First-principles data

DFT-LDA gives Al substituting for Sn in Sn3SiGe4 (P-43m) (1 in 12) (remark: doubtful) a density of states within about 0.4 eV of the Fermi energy of 0.129 states/eV per atom. DFT (PBE) gives the (001) surface of ordered Zr₀.₅Ti₀.₅O₂ (P2/c, No. 13) (5.2 Å film) an electron affinity of 3.24 eV. r2SCAN+rVV10 predicts that a (100) slab of ZrO₂ (zirconium oxide) (about 8 Å thick) has an electron affinity of 3.61 eV. HSE03 predicts that the (101̄0) surface of AgLiCl₂ (silver lithium chloride) (R3̄m, No. 166) (6.4 Å film) has an IP of 6.73 eV. DFT (PBE) gives Fe₂CoNi intermetallic (I4/mmm, No. 139) a lowest zone-center optical phonon frequency (negative if imaginary) of 184.4 cm-1. DFT (PBE) gives a neutral H interstitial in willemite-II Si3N4 (I-43d) (28-atom cell, from the pure elements) (remark: doubtful: it includes the strain energy of another functional's geometry) an E_form of 3.47 eV. r2SCAN meta-GGA gives the (100) surface of MgHg₂Te₃ (magnesium mercury telluride) (I4̄m2, No. 119) (9.2 Å film) an electron affinity of 4.13 eV. DFT (PBEsol) predicts that BeTa3Ga (Cmmm) has a unit-cell parameter a of 9.450 angstrom, a unit-cell parameter b of 9.452 angstrom, a c lattice constant of 3.363 angstrom, a ρ of 13.74 g/cm3, a mean nearest-neighbour (NN) spacing of 2.433 angstrom and an average distance from Be to the nearest atom of 2.160 angstrom. In experiments on La2O2S (P-3m1), the volume is 19.70 Å³/atom (diffraction). DFT (PBEsol) predicts that hexagonal La₂O₂S has an average volume per atom of 19.3 Å^3/atom. MACE-MPA-0 (machine-learned potential) predicts that ScAlGa2O6 (R3) has a modulus of rigidity (Hill average) of 85.07 GPa, an E_Hill of 222.2 GPa, a highest Γ-point phonon frequency of the simulation cell of 657.0 cm-1, an alloy formation enthalpy from the R3c parent compounds AlGaO₃ and ScGaO₃ of 18.77 meV/atom, a Poisson's ratio (Voigt–Reuss–Hill average) of 0.306 and a longitudinal wave velocity of the polycrystalline aggregate of 7.781 km s⁻¹. LAK gives the (11-20) surface of Mg2AsCl (R3m) (6.5 Å film) a computed E_gap of 1.12 eV. r2SCAN meta-GGA predicts that substitutional arsenic on the tellurium site (site 3 of 5) in Ge₂InSbTe₅ (P3m1, No. 156) (1 in 20) (remark: doubtful: it includes the strain energy of another functional's geometry) has a substitution energy of 0.40 eV. PBE+D3(BJ) predicts that a nanosheet of tetradymite-type Bi₂Te₂Se (1 layer) has a ΔE_f of -0.22 eV/atom. DFT (PBE) gives the (001) surface of Ca2Sn (Pnma) (19.2 Å film) a γ_surf of 0.96 J/m^2. DFT-LDA gives HfVS₄ (hafnium vanadium sulfide) (P2/m, No. 10) a density of states within about 0.2 eV of the Fermi energy of 0.597 states/eV per atom, a spin polarisation near the Fermi level of 46.73 % and a largest single-site spin moment (m_max) of 0.666 Bohr magnetons. LDA (VWN) gives a nanosheet of TaSTe (R3m, No. 160) (1 layer) a computed E_gap of 0.00 eV. SCAN gives a nanosheet of CrBr₃ (chromium bromide) (R3̄, No. 148) (2 layers) a largest single-site spin moment (m_max) of 2.973 Bohr magnetons. r2SCAN meta-GGA gives Ga substituting for Al in WAl12 (Im-3) (1 in 24) a unit-cell parameter a of 7.531 angstrom, an average bond length at the dopant site (11 nearest neighbors) of 2.818 angstrom and a relative variation of the volume per atom of -0.041 %. DFT-LDA gives the (110) surface of TiMo6 (C2/m) (8.6 Å film) a computed E_gap of 0.00 eV. revPBE predicts that the (112̄0) surface of B₂NP (P3m1, No. 156) (5.8 Å film) has an IP of 5.09 eV. HSE06 hybrid DFT predicts that CdHgZn₂Se₄ (cadmium mercury zinc selenide) (Pm, No. 6) (remark: doubtful: it includes the strain energy of another functional's geometry) has an alloy formation enthalpy from the R3m parent compounds CdZnSe₂ and HgZnSe₂ of 0.043 meV/atom. As measured, MoSSe (P3m1) has a = 3.25 Å (film, 1 layer, 13 K, STM height profile). PBE+D3(BJ) predicts that MoSSe (P3m1, No. 156) has a unit-cell parameter a of 3.210 angstrom and a c lattice constant of 24.79 angstrom. r2SCAN meta-GGA predicts that the (110) surface of ordered Cd₀.₅Hg₀.₅Se (Pmn2₁, No. 31) (11.4 Å film) has a γ_surf of 0.25 J/m^2. DFT (PBE) predicts that NbWMo₂Te₈ (niobium tungsten molybdenum telluride) (P6̄m2, No. 187) has a density of states within about 0.4 eV of the Fermi energy of 0.285 states/eV per atom. Measurements on AlAs (F-43m) find a volume of 22.67 Å³/atom (diffraction). DFT (PBEsol) gives AlAs (aluminum arsenide) an average volume per atom of 22.9 Å^3/atom. As measured, the (110) surface of GaSb (F-43m) has an electron affinity of 4.06 eV (single crystal, (110) face, photoelectric threshold minus gap). DFT-LDA predicts that the (110) surface of zinc-blende GaSb (F-43m) (4.4 Å film) has an electron affinity of 4.20 eV. DFT (PBE) gives the (112̄0) surface of GaInSbAs (P3m1, No. 156) (8.7 Å film) a computed minimum direct band gap of 0.974 eV. DFT (PBEsol) gives SnZrSrBaO₆ (Pmmm, No. 47) an average volume per atom of 14.0 Å^3/atom. r2SCAN meta-GGA gives the (010) surface of ordered Mg₀.₅Zn₀.₅O (C2/m, No. 12) (4.5 Å film) an electron affinity of 3.93 eV. HSE06 hybrid DFT predicts that VWSe₂Te₂ (P6̄m2, No. 187) has a largest single-site spin moment (m_max) of 1.412 Bohr magnetons. DFT (PBEsol) gives the (010) surface of ordered Ta₀.₅Nb₀.₅Al₃ (C2/m, No. 12) (5.7 Å film) a work function Φ of 4.45 eV. revPBE+D3(BJ) gives a neutral sulfur-on-selenium antisite in ordered SrSe₀.₇₅S₀.₂₅ (Pm3̄m, No. 221) (32-atom cell, from the pure elements) an E_form of -0.51 eV.